Simulation summary

At the TM level, tungsten(IV) selenide [P-6m2] (under biaxial strain of -3% in the (0001) plane) shows a hole effective mass m_h* harmonically averaged over directions of 0.637 mₑ. Experiment gives WSe2 (monolayer, P63/mmc) a hole mass of 0.45 m_e (monolayer, temperature dependence of Shubnikov-de Haas oscillation amplitude).
According to r2SCAN, Cs2Rb2KCuAs2 [R-3m] has a hole effective mass m_h* harmonically averaged over directions of 1.655 mₑ.
According to TM, WAl5 [R32] has an E_form of -0.15 eV atom⁻¹.
According to r2SCAN, PbBeZnSe3 [P3m1] has an E_form of -0.63 eV atom⁻¹.
At the rVV10 level, MnGeBr4 [C2/m] (remark: without LO-TO splitting) shows a highest Γ-point phonon frequency of 189 cm-1.
According to r2SCAN, In2GeS [Pmn21] has an energy relative to the ordered I-42d structure of 40.67 meV/atom.
According to optB86b-vdW, K2SeCl2Br4 [I4/m] has a computed direct band gap of 2.337 eV.
At the PBEsol level, Cu2CdSiSe2Te2 [C2] (-1% strain applied along the [001] axis) shows an atomic volume of 24.5 Å3/atom.